DFT results

Measurements on Ni2MnSn (Fm-3m) find a volume of 13.85 Å³/atom (diffraction). We ran DFT-PBE on full-Heusler Ni₂MnSn and found that its volume is 13.9 Å3/atom. When L10 FePt in P4/mmm (+0.5% biaxial strain in the (001) plane) is calculated with DFT-PBEsol, the strain along the (001) plane normal is -0.515 %. We ran rigid-ion Morse (force field) on Mg4 O8 Sn1 Ti1 in No. 216 (remark: without LO-TO splitting) and found that its top zone-centre optical mode is 848 cm^-1. In the lab, CuInTe2 (I-42d) shows a volume of 29.33 Å³/atom (diffraction). When CuInTe₂ (copper indium ditelluride) in No. 12 is calculated with DFT-PBE, the volume is 25.4 Å3/atom. We ran PET-OMAD-S (machine-learned potential) on Cd3 Hg3 S1 Se5 in No. 156 (remark: without LO-TO splitting) and found that its top zone-centre optical mode is 252 cm^-1. We ran PBE+D3 on In2 N1 Sb1 in No. 115 and found that its theoretical band-gap energy is 0.00 eV. We ran DFT-PBEsol on HfCoNiSi2 in I-4m2 (+0.5% uniaxial strain along [110]) and found that its theoretical band-gap energy is 0.00 eV. When TaNb4N5 in C2/m is calculated with DFT-PBEsol, the D(E) averaged from about 0.2 eV below to about 0.2 eV above EF is 0.408 states/eV per atom.